Simulation summary

Ga₄Fe₄C (I4/mmm, No. 139) was studied in DFT (PBEsol), where its DOS within ~0.2 eV of E_F equals 1.014 states/eV per atom, its spin polarization around the Fermi energy equals -52.61 % and its max. atomic spin moment m_s equals 1.631 μ_B.
CaPbTl₂Se₂Cl₂ (R3m, No. 160) was studied in r2SCAN+rVV10, where its volume equals 30.1 Å³/atom.
SrTaNO₂ (Pmc2₁, No. 26) (+2% uniaxial strain along [010]) was studied in DFT (PBEsol) (remark: doubtful: two programs disagree under PBEsol), where its k (193 nm) equals 1.171.
HgZn₆S₇ (R3m, No. 160) was studied in hybrid DFT (HSE06), where its calculated electronic band gap equals 2.01 eV.
KAsHf₂O₆ (Amm2, No. 38) (at 3 GPa) was studied in DFT (r2SCAN), where its maximum distance from O to its first-shell neighbors equals 2.222 Å and its ΔV/V equals -1.877 %.
W2MoCo2Ni7 (C2/m) (-3% biaxial strain in the (010) plane) was studied in hybrid DFT (HSE06), where its calculated electronic band gap equals 0.00 eV.
Within hybrid DFT (HSE06), MoS2 (Pa-3) (at 2 GPa) (remark: doubtful) is found to have a spin polarization around the Fermi energy of -23.40 %.
In the lab, Mn3Si (Fm-3m) at ambient pressure shows a volume of 11.71 Å³/atom (diffraction). Within DFT (r2SCAN), Mn₃Si (trimanganese silicide) (Pm3̄n, No. 223) (at 6 GPa) (remark: doubtful) is found to have a volume of 11.0 Å³/atom.
Ge₂Si (P6₃/mmc, No. 194) was studied in DFT (r2SCAN), where its crystal density equals 5.512 g/cm3, its ⟨d_NN⟩ equals 2.719 Å, its length of lattice vector a equals 4.710 Å, its unit-cell edge length c equals 5.438 Å and its average distance from the Ge site to its first coordination shell equals 2.950 Å.
ordered Mg₀.₂₅Cd₀.₇₅Se₀.₂₅Te₀.₇₅ (R3m, No. 160) was studied in PET-MAD-S 1.6+D3(BJ) (machine-learned potential), where its volume equals 32.4 Å³/atom.
Within DFT (r2SCAN), Nb2Ni (Cmmm) (Amm2 order) is found to have a volume of 15.5 Å³/atom.
Measurements on TiO2 (P42/mnm) find a volume of 10.39 Å³/atom (300 K, diffraction). TiO₂ (titanium(IV) oxide) (I4₁/amd, No. 141) was studied in SevenNet-0+D3(BJ) (machine-learned potential), where its volume equals 24.6 Å³/atom.
YCu₂BiO₂Se₂ (Cmm2, No. 35) was studied in GW (G0W0@r2SCAN), where its calculated electronic band gap equals 1.76 eV.
Within TPSS, AsSe₂ (C2/m, No. 12) (at 4 GPa) is found to have a calculated direct gap E_g,dir of 0.582 eV.
ordered TiBr₂.₅Cl₀.₅ (Amm2, No. 38) was studied in rVV10, where its volume equals 27.5 Å³/atom.
MnCoCdSi (P4mm, No. 99) (+3.6% biaxial strain in the (100) plane) was studied in DFT (PBEsol), where its unit-cell edge length c equals 7.111 Å, its crystal density equals 7.751 g/cm3, its ⟨d_NN⟩ equals 2.456 Å, its shortest center-to-vertex distance in the Co coordination polyhedron equals 2.311 Å, its maximum distance from Co to its first-shell neighbors equals 2.311 Å and its strain perpendicular to the (100) plane equals -1.797 %.